{"compound": "MgLiVO4", "space_group": "Cmcm", "system": "at 10 GPa", "observed": "MgLiVO4 (Cmcm) at ambient pressure: band gap 3.43 eV (powder, UV-Vis diffuse reflectance)", "method": "vdW-DF2", "calculated band gap [eV]": 3.00}
{"compound": "h-MgO", "space_group": "P63/mmc", "system": "at 4 GPa", "observed": "MgO (magnesia, Fm-3m) at ambient pressure: band gap 7.8 eV", "method": "HSE06 hybrid DFT", "calculated band gap [eV]": 5.23}
{"compound": "Al4Co5Ge", "space_group": "P4/mmm", "method": "r2SCAN meta-GGA", "calculated band gap [eV]": 0.00}
{"compound": "Al3Cu2", "space_group": "P-3m1", "method": "TM", "calculated band gap [eV]": 0.00}